IrO2 (P42/mnm)
functional: DFT (PBEsol)
ρλ figure of merit for c-axis transport: 15.41 10⁻¹⁶ Ω m²

FeCoAgPb (#216)
functional: DFT (PBE)
remark: doubtful
mean density of states in a window of roughly ±0.2 eV centred on E<sub>F</sub>: 0.632 states/eV per atom
spin polarisation in the vicinity of the Fermi level: -46.68 %

niobium pentoxide (Nb<sub>2</sub>O<sub>5</sub>) (#25), biaxially strained by +0.8% in the (010) plane
functional: DFT (PBEsol)
distance from O to its farthest first-shell neighbor: 2.125 angstrom
strain along the (010) plane normal: -0.505 %

Li<sub>3</sub>Ni<sub>2</sub>VO<sub>6</sub> (#12)
functional: PBE+U
mean atomic volume: 9.1 Å^3/atom

layered lithium niobite
functional: DFT (PBE)
direction-averaged hole mass m<sub>h</sub> (harmonic mean): 0.624 mₑ

Ti8Al4CN3 (P-3m1), -0.75% biaxial strain in the (10-10) plane
functional: PET-OMat-S (machine-learned potential)
mean atomic volume: 13.3 Å^3/atom

indium monotelluride (InTe), atomically thin sheet
functional: DFT (PBE)
ionization energy: 5.42 eV

Sb2RuCoO6 (P4mm), at 1 GPa
functional: rev-vdW-DF2
mean atomic volume: 12.4 Å^3/atom

hcp ruthenium (#194), biaxially strained by -1% in the (0001) plane
functional: GFN1-xTB (tight binding)
mean atomic volume: 13.8 Å^3/atom
experiment: unstrained Ru (P63/mmc): volume = 13.57 Å³/atom (diffraction)

WAsBr, atomically thin sheet, in-plane ε<sub>xx</sub> = ε<sub>yy</sub> = -1%
functional: PET-OMat-S (machine-learned potential)
strain-induced change in total energy: 1.738 meV per atom
average in-plane stress σ<sub>2D</sub> (+ tensile, − compressive): -0.825 N/m

Al3PAs2 (Imm2)
functional: revPBE
remark: doubtful
electron effective mass: 0.32 mₑ

TaNbCN (#156), biaxially strained by -3.6% in the (10-10) plane
functional: PET-MAD-S 1.6 (machine-learned potential)
remark: without LO-TO splitting
highest phonon wavenumber at q = 0 (without LO–TO splitting): 688 1/cm